Simulation summary

[LDA] molybdenum phosphide [I41md, tetragonal]: bulk modulus B = 247 GPa; vs experimental value: MoP (WC-type hexagonal, P-6m2): bulk modulus 213 GPa (powder, 300 K, high-pressure synchrotron XRD)
[PBEsol] ordered Cd0.5Zn0.5O [Cm, monoclinic]: average distance from the Cd site to its 4 nearest neighbors = 2.170 Å
[PET-OMAD-S (machine-learned potential)] GeSi2 [Cm, monoclinic], +2% [010] uniaxial strain: volume = 21.0 Å³/atom
[PET-MAD-S 1.6+D3(BJ) (machine-learned potential)] ε-InSe [P-6m2]: volume = 29.3 Å³/atom
[r²SCAN] NbSSe, 2D sheet, +1.5% equibiaxial in-plane strain (remark: doubtful): work function Φ = 5.80 eV
[r²SCAN] YTiSi [P4/nmm] (remark: doubtful: it includes the strain energy of another functional's geometry): formation energy = -0.72 eV atom⁻¹
[r2SCAN+rVV10] ordered In0.75Al0.25P [R3m, rhombohedral], under biaxial strain of +1% in the (0001) plane: calculated VBM–CBM gap = 1.49 eV; vs experimental value: In0.75Al0.25P (alloy, P63mc): band gap 2.05 eV (nanostructure, 300 K, cathodoluminescence)
[rev-vdW-DF2] NbO2, sheet, +1.6% uniaxial strain along a shortest lattice vector, other dimensions held (remark: doubtful: the cells may differ in a second way, such as a distortion that only some of them made, so their differences needn't come from the stated change): work function Φ = 7.66 eV
[PET-MAD-S 1.6 (machine-learned potential)] tantalum tungsten molybdenum nitride (Ta2W2MoN5) [P3m1, trigonal]: volume = 10.4 Å³/atom
[PBE+D3(BJ)] ordered Hf0.5Zr0.5Cl4 [P2, monoclinic] (remark: doubtful): hole effective mass (harmonic mean over directions) = 2.056 mₑ
[PBE] NbWCN [P-6m2, hexagonal]: average DOS within approximately ±0.2 eV of the Fermi level = 0.452 states/eV per atom, average v_F = 5.039 10⁵ m/s
[optB86b-vdW+U] ordered ZnS0.5Se0.5 [R3m, rhombohedral]: volume = 20.5 Å³/atom
[PBEsol] SbNbO4 [Pna21, orthorhombic]: total (electronic + ionic) dielectric constant = 66.8
[PBEsol] CsCl-type CsI [Pm-3m]: total (electronic + ionic) dielectric constant = 7.7; vs experimental value: static permittivity 6.31 (298 K, at 1.6 kHz)
[PBE] BiSbSeTe2, sheet (remark: doubtful): ionization potential = 5.20 eV
[LDA] ordered Sn0.5Si0.5O2 [Cmmm, orthorhombic], keeping the GeSiO4 lattice: average nearest-neighbor distance ⟨d_NN⟩ = 1.742 Å, average distance from the Sn site to its 6 nearest neighbors = 1.935 Å